First-principles data

Crystal	Space group	System	Method	Remark	Result	expt.
BaCu2Sn	R-3m, no. 166	-	SevenNet-0 (machine-learned potential)	-	second-order elastic constant C44 13.80 GPa; ν (Hill average) 0.337; speed of sound (longitudinal, polycrystalline) 3.333 km s⁻¹; polycrystalline transverse sound velocity 1.653 km s⁻¹; elastic-constant Debye temperature TD 188.4 K	-
ordered MgSiP1.5Sb0.5	C2, no. 5	-	MS1	-	volume 23 Å^3/atom	-
Cu3AuZn4	P4/mmm, no. 123	-	LDA+SOC	doubtful: it includes the strain energy of another functional's geometry	ΔHf -0.1 eV/atom	-
In5SnSb3Te	P1, no. 1	uniaxial strain ε = -2.4% along [010]	HSE06	-	computed Eg (direct) 0.234 eV	-
ordered NaCaAs0.75P0.25	P-43m, no. 215	-	optB86b-vdW	-	volume 27 Å^3/atom	-
BaZn	P4/mmm, no. 123	-	BEEF-vdW	-	volume 35 Å^3/atom	-
LaZrNi2Ge2	P-3m1	-	HSE06	-	lowest ω_opt(Γ) (< 0 if imaginary) 47.60 cm⁻¹	-
ordered Ti0.5Zr0.5MoSi	I4mm, no. 107	-	HSE06	-	volume 16 Å^3/atom	-
TaPd3	Fmmm, no. 69	-	PBEsol	-	volume 15 Å^3/atom	TaPd3 (I4/mmm): volume = 15.01 Å³/atom (diffraction)
Ta4AlGe	I422, no. 97	-	PET-OMAD-S (machine-learned potential)	-	bulk modulus K 184 GPa	-
Ba2CuO2Cl	R-3m, no. 166	-	HISS	-	computed bandgap energy 4.5 eV	-
ordered Ti1.5Hf0.5In	P4/mmm, no. 123	-	PBEsol	-	intrinsic resistivity at 300 K 32 μΩ cm	-
KHCl2	C2/c	-	r2SCAN	doubtful	hole conductivity effective mass (directional harmonic mean) 2.093 m₀	-
ordered Cd0.8Hg0.2Se0.2Te0.8	I-4m2, no. 119	-	PET-OMAD-S (machine-learned potential)	without LO-TO splitting	highest phonon wavenumber at q = 0 (without LO–TO splitting) 168 cm⁻¹	-
Y2HfAs3	P-3m1, no. 164	-	PBEsol	-	ΔHf -1.4 eV/atom	-
MgTiO3 (magnesium metatitanate)	Cmcm, no. 63	-	HSE06	-	ΔHf -3.0 eV/atom	MgTiO3 (R-3): formation enthalpy = -1570 kJ/mol (298 K, Kubaschewski's thermochemical tables)
3R-molybdenum disulphide	-	uniaxial strain ε = -1.5% along [11-20]	BEEF-vdW	-	lowest ω_opt(Γ) (< 0 if imaginary) 274.0 cm⁻¹	-
PbMgSnHgTe4	P2/m, no. 10	-	LDA	-	ΔHf -0.3 eV/atom	-
Co2AlSi	P4/mmm, no. 123	-	HSE12s	-	total magnetic moment per atom 0.4 μB per atom	-
SrOs2O6	P-31m, no. 162	-	LDA	-	volume 13 Å^3/atom	-
Mo3Rh	Pm-3n, no. 223	-	SevenNet-0 (machine-learned potential)	-	bulk modulus K 280 GPa	-
TaNbCrRu	P4mm, no. 99	-	HSE06	-	computed bandgap energy 0.0 eV	-
Ca2Ga2S5	P-3m1, no. 164	-	r2SCAN+D3(BJ)	-	CBM effective mass 0.23 m₀	-
SrPdH6	R-3m	on the lattice of SrNiH6	HSE06+BSE	-	n_BSE(589 nm) 2.928	-